- monoclinic NaGeO5As [C2/c]: the RPA on the volume (on PBEsol's orbitals) RPA equilibrium volume 11.05 Å3/atom
- monoclinic MgNaRbO2 [C2/c]: the RPA on the volume (on PBEsol's orbitals) RPA equilibrium volume 15.93 Å3/atom
- hexagonal BeNaAs [P63/mmc]: the RPA on the volume (on PBEsol's orbitals) RPA equilibrium volume 18.74 Å3/atom; vs observed: volume = 18.85 Å³/atom (diffraction)
- rhombohedral NaVO3 (sodium metavanadate) [R3c]: the RPA on the volume (on PBEsol's orbitals) RPA equilibrium volume 10.95 Å3/atom; vs observed: NaVO3 (Cc): volume = 13.74 Å³/atom (diffraction)
- orthorhombic LiBO2 (lithium metaborate) [Pna21]: the RPA on the volume (on PBEsol's orbitals) RPA equilibrium volume 7.20 Å3/atom; vs observed: LiBO2 (P21/c): volume = 9.26 Å³/atom (diffraction)
- monoclinic OsLiO4 [C2/m]: the RPA on the volume (on PBEsol's orbitals) RPA equilibrium volume 10.51 Å3/atom